First-principles data

| compound | space group | theory | G-modulus [GPa] | Young's modulus of elasticity [GPa] | experiment |
|---|---|---|---|---|---|
| AlInSe<sub>3</sub> | No. 9 | r2SCAN | 17 | 43 | - |
| PtY<sub>4</sub>Te<sub>5</sub> | No. 12 | r²SCAN+rVV10 | 20 | 50 | - |
| Pd<sub>6</sub>Co<sub>2</sub>Fe | No. 162 | r2SCAN | 64 | 172 | - |
| Cu7Se4 | I41 | r2SCAN | 19 | 50 | - |
| Re2GaAl | P4mm | r2SCAN | 151 | 375 | - |
| Ca2PaN3 | C2/m | r2SCAN | 76 | 192 | - |
| WTa<sub>4</sub>Sc<sub>7</sub>NaC<sub>9</sub>F<sub>6</sub> | No. 8 | r2SCAN | 67 | 161 | - |
| Al<sub>6</sub>ZnRu<sub>5</sub> | No. 71 | r2SCAN | 113 | 284 | - |
| Ag<sub>2</sub>Mg<sub>10</sub>La | No. 69 | r2SCAN | 27 | 67 | - |
| Mg<sub>8</sub>TeO<sub>32</sub>S<sub>7</sub> | No. 35 | PBEsol | 46 | 111 | - |
| rhombohedral Bi2Te3 | R-3m | r²SCAN+rVV10 | 18 | 45 | shear modulus = 18 GPa (polycrystal, 300 K, resonant ultrasound), Young's modulus = 32.4 GPa (single crystal, bulk, nanoindentation) |
| Na3BiO4 | P2/c | r2SCAN | 45 | 111 | - |
| CrGaSiO<sub>5</sub> | No. 62 | r2SCAN | 74 | 192 | - |
| Nb<sub>2</sub>BaO<sub>6</sub> | No. 2 | r2SCAN | 30 | 82 | - |
| Al<sub>9</sub>Mg<sub>7</sub>Sr<sub>2</sub>BaCsN<sub>16</sub> | No. 1 | r2SCAN | 89 | 218 | - |
| Bi<sub>2</sub>Se<sub>2</sub>S | No. 166 | r2SCAN | 15 | 37 | - |
| ordered Zr<sub>0.5</sub>Ti<sub>1.5</sub>Si | No. 42 | r2SCAN | 101 | 245 | - |
| TeSe | No. 152 | r²SCAN+rVV10 | 13 | 34 | - |
| CdLuAsSe | No. 156 | r²SCAN+rVV10 | 24 | 65 | - |
| Zr<sub>2</sub>PTe<sub>2</sub> | No. 166 | r²SCAN+rVV10 | 30.2 | 74.1 | - |
| Nd2Hf2O7 | Fd-3m | r2SCAN | 101 | 256 | - |
| Na2CoN | P-3m1 | r2SCAN | 28 | 72 | - |
| Ba<sub>2</sub>As | No. 164 | r²SCAN+rVV10 | 4 | 12 | - |
| YBaGe | No. 139 | r2SCAN | 24 | 58 | - |